Simulation summary

| Crystal | Symmetry | System | Method | Remark | Result | measured |
|---|---|---|---|---|---|---|
| LaYSb2 | R-3m | (11-20) surface, 9.0 Å film | DFT-PBE | doubtful | density of states within about 0.2 eV of the Fermi level 0.240 states/eV per atom | - |
| AuInTe2 | R3m | - | DFT-PBEsol | - | lattice constant a 4.545 Å; lattice constant c 21.93 Å | - |
| Nb2CN | P-3m1 | neutral niobium vacancy, 36-atom simulation cell | DFT-PBEsol | - | mean outward shift of the defect site's first shell of neighbours 0.080 Å; largest shift of a host atom 0.118 Å | - |
| InN (10-10) | - | 12.3 Å thick film | DFT-r2SCAN | - | electron affinity 4.86 eV | InN (P63mc): electron affinity 5.8 eV (approximate) |
| KBi2 | Fd-3m | neutral O interstitial, 24-atom cell, Bi-rich | DFT-PBEsol | doubtful: it includes the strain energy of another functional's geometry | formation energy -1.19 eV | - |
| monoclinic ZrO2 | P21/c | neutral O vacancy (4-fold site), 24-atom cell | DFT-PBE | - | computed widest gap near the Fermi level 2.246 eV; computed gap between filled and empty levels 1.039 eV | undoped ZrO2 (P21/c): band gap 5.5 eV |
| SnTi2O6 | C2 | antimony atom occupying a titanium lattice site, 1/8 substitution | DFT-r2SCAN | - | net spin moment of the cell 1 μB; largest spin moment on one atom 0.158 μB | - |
| rock-salt NaCl | Fm-3m | (110) surface, 7.9 Å film | DFT-PBEsol | - | surface energy 0.35 J/m² | NaCl (Fm-3m): surface energy 0.3 J/m² (experimental) |